Calculated properties

Crystal & Symmetry & System & expt. & Theory & Remark & Result \\
\hline
HfTe$_2$ & P$\bar{3}$m1, No. 164 & -1% (0001) biaxial strain & - & PBE+D3(BJ) & - & density of states N(E) averaged over approximately E$_F$ ± 0.2 eV 0.308 states/eV per atom; Fermi-surface average of v$_F$ 5.405 10⁵ m/s; energy relative to the unstrained structure 1.575 meV per atom; mean biaxial stress (tension positive) -0.895 GPa \\
MgAl$_3$B$_8$ & Pmmm, No. 47 & +3.6% (001) biaxial strain, out-of-plane dimension fixed & - & PBEsol & - & mean distance to the closest neighbouring atom 1.977 Å; shortest bond length from B to its first coordination sphere 1.740 Å; maximum distance from B to its first-shell neighbors 1.827 Å \\
TcN & P6$_3$/mmc, No. 194 & - & - & PBE & - & bulk modulus B$_0$ 350 GPa \\
Mg2Be2TeSe3 & R3m & - & - & PBEsol & - & bulk modulus B$_0$ 53 GPa \\
Cu6AlSn & Pmm2 & -1.5% uniaxial strain along [001] & - & PBEsol & - & a-axis length 4.252 Å; unit-cell edge length b 5.362 Å; c-axis length 4.520 Å; crystallographic density D$_x$ 8.492 g/cc; mean distance to the closest neighbouring atom 2.561 Å; shortest bond length from Sn to its first coordination sphere 2.661 Å \\
SrAl$_2$ZrO$_6$ & R32, No. 155 & under an applied pressure of 16 GPa & - & HSE06@PBE & - & theoretical bandgap 5.67 eV \\
LiSi$_2$ & P$\bar{3}$m1, No. 164 & - & - & RPBE & - & theoretical bandgap 0.00 eV \\
ZnCdO$_2$ & P4/mmm, No. 123 & +3.6% (100) biaxial strain & - & MACE-MPA-0 (machine-learned potential) & - & V/N 12.5 Å3/atom \\
Ba1 Hf2 O6 Sr1 & P4/mmm, #123 & at 3 GPa & - & HSE06@PBE & - & theoretical bandgap 5.43 eV \\
vacancy-ordered double perovskite Cs$_2$TiCl$_6$ & - & - & volume = 29.64 Å³/atom (diffraction) & PBEsol & doubtful & V/N 29.5 Å3/atom \\
TaNbO$_4$ & Cmmm, No. 65 & - & - & r²SCAN+rVV10 & - & density of states N(E) averaged over approximately E$_F$ ± 0.2 eV 0.464 states/eV per atom \\
MnCl$_2$ & C2/m, No. 12 & - & - & HSE06 & - & theoretical bandgap 4.86 eV \\
rock-salt BaSe & Fm$\bar{3}$m, No. 225 & +2.4% (001) biaxial strain & unstrained BaSe (Fm-3m): highest zone-centre phonon = 100 cm⁻¹ (infrared reflection TO mode) & rev-vdW-DF2 & without LO-TO splitting & maximum zone-center phonon frequency (no LO-TO splitting) 117 cm⁻¹ \\
LiPF$_6$ & R$\bar{3}$, No. 148 & - & - & PBE & - & low-frequency dielectric constant 6.5 \\
B2 RuAl & - & - & - & PBEsol+SOC & - & density of states N(E) averaged over approximately E$_F$ ± 0.2 eV 0.769 states/eV per atom; Fermi-surface average of v$_F$ 5.601 10⁵ m/s \\
10H-ZnS & - & - & volume = 19.76 Å³/atom (10-layer polytype, diffraction) & PET-MAD-S 1.6 (machine-learned potential) & - & V/N 19.6 Å3/atom \\
Ge$_3$Hf$_3$N$_8$ & P$\bar{6}$, No. 174 & -3% (0001) biaxial strain, out-of-plane dimension fixed & - & HSE06@PBE & - & theoretical minimum direct band gap 2.675 eV \\
HfTiN$_2$ & R3m, No. 160 & - & - & PET-MAD-S 1.6 (machine-learned potential) & - & lowest ω$_{opt}$(Γ) (< 0 if imaginary) 136.6 cm⁻¹ \\
VZrS4 & P2/m & - & - & PBE+D3(BJ) & - & density of states N(E) averaged over approximately E$_F$ ± 0.2 eV 0.507 states/eV per atom; DOS spin polarization near E$_F$ 80.28 %; largest local magnetic moment (spin contribution) 0.902 Bohr magnetons \\
MgZn3O4 & Pm & at 4 GPa & - & MACE-MPA-0 (machine-learned potential) & - & V/N 12.0 Å3/atom \\
Ta$_5$CN$_4$ & R$\bar{3}$m, No. 166 & under an applied pressure of 1.5 GPa & - & PBE & - & theoretical bandgap 0.00 eV \\
RhCuAl$_4$ & P4/mmm, No. 123 & - & - & r2SCAN & - & formation enthalpy -0.39 eV atom⁻¹ \\
B$_2$Te$_3$ & R$\bar{3}$c, No. 167 & - & - & rev-vdW-DF2 & without LO-TO splitting & maximum zone-center phonon frequency (no LO-TO splitting) 654 cm⁻¹ \\
EuLaAu$_7$ & R$\bar{3}$m, No. 166 & - & - & PBE+U & - & magnetic moment per atom 0.81 μ_B/atom \\